DFT results

## NaLuO2 (space group R-3m)
an estimate of Ce³⁺'s light (PBEsol ΔSCF and a learned potential's force constants) results
Ce(III) luminescence Stokes shift (est.): 0.15 eV
estimated FWHM of each of the two Ce³⁺ emission bands at 300 K: 167 meV

## HfTaN3 (space group R-3)
DFT (r2SCAN) results
mass density: 11.07 g cm⁻³
formation energy with respect to competing phases: 43 meV atom⁻¹
cohesive energy (E_coh): 7.25 eV atom⁻¹

## Mo5GeB2H (space group I4/mcm)
DFT (r2SCAN) results
K0: 265 GPa

## PbNbS3 (space group Pc)
DFT (r2SCAN) results
formation enthalpy: -1.0 eV atom⁻¹

## RbKFe2Se4 (space group C2)
DFT (r2SCAN) results
formation enthalpy: -0.9 eV atom⁻¹

## Zr3Pt3Sb4 (space group I-43d)
hybrid DFT (HSE06) results
theoretical bandgap energy: 1.1 eV

## SrAl2Ge2 (space group P-3m1)
DFT (r2SCAN) results
volume per atom: 23 Å3/atom

## Hf3TeSe5 (space group Cm)
hybrid DFT (HSE06) results
theoretical bandgap energy: 0.8 eV

## Ba2NiSnO6 (space group Fm-3m)
DFT (r2SCAN) results
formation enthalpy: -2.0 eV atom⁻¹

## EuOS (space group Cmce)
DFT (r2SCAN) results
volume per atom: 18 Å3/atom

## Zr2Br3Cl (space group Pm)
DFT (r2SCAN) results
ε_elec from r2SCAN: 10.41

## EuZnAlO4 (space group R3m)
DFT (r2SCAN) results
remark: the magnetic order is undecided
total magnetic moment per atom: 0.9 Bohr magnetons per atom